Calculated properties

[DFT (LDA)] trigonal VGaC2 [P3m1, No. 156]: D(E) averaged from about 0.4 eV below to about 0.4 eV above EF = 0.392 states/eV per atom
[DFT (r2SCAN)] orthorhombic Zr4CN3 [Pmmm, No. 47], B substitutional on C, 1 in every 4 substituted: D(E) averaged from about 0.4 eV below to about 0.4 eV above EF = 0.292 states/eV per atom
[DFT (PBE)] tetragonal NbHfO4 [P-4m2, No. 115], Y substitutional on Hf, 1 in every 4 substituted: D(E) averaged from about 0.4 eV below to about 0.4 eV above EF = 0.395 states/eV per atom
[DFT (LDA)] C14 Laves phase Fe2Ti [P63/mmc, No. 194]: D(E) averaged from about 0.4 eV below to about 0.4 eV above EF = 1.302 states/eV per atom, near-EF spin polarization = -6.94 %, maximum local spin moment = 0.632 μB; vs measured: ordered moment = 1.4 μB (for Fe, the largest, on the 6h site, at 4 K)
[rSCAN] hexagonal Al2La2I [P63/mmc, No. 194]: D(E) averaged from about 0.4 eV below to about 0.4 eV above EF = 0.425 states/eV per atom
[DFT (r2SCAN)] antiperovskite InLa3N: D(E) averaged from about 0.4 eV below to about 0.4 eV above EF = 0.494 states/eV per atom
[DFT (PBE)] hP12-WB2 [P63/mmc], neutral B vacancy (site 2 of 3), 48-atom cell: D(E) averaged from about 0.4 eV below to about 0.4 eV above EF = 0.286 states/eV per atom
[DFT (PBEsol)] orthorhombic WMoTa2Se8 [Imm2, No. 44]: D(E) averaged from about 0.4 eV below to about 0.4 eV above EF = 0.362 states/eV per atom
[DFT (r2SCAN)] Nb [Im-3m]: D(E) averaged from about 0.4 eV below to about 0.4 eV above EF = 1.342 states/eV per atom
[DFT (PBE)] Al3Ni2 [R-3m]: D(E) averaged from about 0.4 eV below to about 0.4 eV above EF = 0.695 states/eV per atom
[DFT (PBE)] PtGa [P213], Si substituting for Ga, 1 in 16: D(E) averaged from about 0.4 eV below to about 0.4 eV above EF = 0.180 states/eV per atom
[WC] cubic AlAgLi2 [F-43m, No. 216], neutral Ag antisite on the Li site (next to 4 Al and 4 Li), 32-atom host supercell: D(E) averaged from about 0.4 eV below to about 0.4 eV above EF = 0.323 states/eV per atom
[DFT (PBE)] tetragonal RuNiCo2Si8 [I4/mmm, No. 139]: D(E) averaged from about 0.4 eV below to about 0.4 eV above EF = 0.364 states/eV per atom
[DFT (r2SCAN)] cubic Mg3As2P4 [P-43m, No. 215]: D(E) averaged from about 0.4 eV below to about 0.4 eV above EF = 0.256 states/eV per atom
[DFT (r2SCAN)] 312 MAX phase Ti3C2Ge, B substitutional on C, 25% B-doped (remark: doubtful: the average over energy may be far from the value at the Fermi level itself, and can even change the other way): D(E) averaged from about 0.4 eV below to about 0.4 eV above EF = 0.342 states/eV per atom
[DFT (PBEsol)] CaZrPt6B [P4mm], neutral B vacancy, 36-atom cell: D(E) averaged from about 0.4 eV below to about 0.4 eV above EF = 0.305 states/eV per atom
[rev-vdW-DF2] TiTaCN [R3m], neutral Ta vacancy, 28-atom cell: D(E) averaged from about 0.4 eV below to about 0.4 eV above EF = 0.277 states/eV per atom
[DFT (LDA)] rhombohedral Si2CGe [R3m, No. 160]: D(E) averaged from about 0.4 eV below to about 0.4 eV above EF = 0.216 states/eV per atom
[AM05] hexagonal SnAuLi [P63/mmc, No. 194], Cd substitutional on Au, 16.7% Cd-doped: D(E) averaged from about 0.4 eV below to about 0.4 eV above EF = 0.277 states/eV per atom
[DFT (PBEsol)] trigonal Sn2GeGa5 [P3m1, No. 156]: D(E) averaged from about 0.4 eV below to about 0.4 eV above EF = 0.442 states/eV per atom
[DFT (r2SCAN)] hexagonal Pt3Th [P63/mmc, No. 194]: D(E) averaged from about 0.4 eV below to about 0.4 eV above EF = 0.261 states/eV per atom
[DFT (PBEsol)] Zr2CSn MAX phase, neutral C vacancy, 32-atom host supercell: D(E) averaged from about 0.4 eV below to about 0.4 eV above EF = 0.456 states/eV per atom
[vdW-DF] tetragonal Re2Ta [I4/mmm, No. 139], Hf substitutional on Re, 1 in every 18 substituted (remark: doubtful: the k-mesh, or the interpolation on it, may be too coarse): D(E) averaged from about 0.4 eV below to about 0.4 eV above EF = 0.627 states/eV per atom
[DFT (LDA)] BaZrAg2Sb4 [P4mm] (remark: doubtful): D(E) averaged from about 0.4 eV below to about 0.4 eV above EF = 0.365 states/eV per atom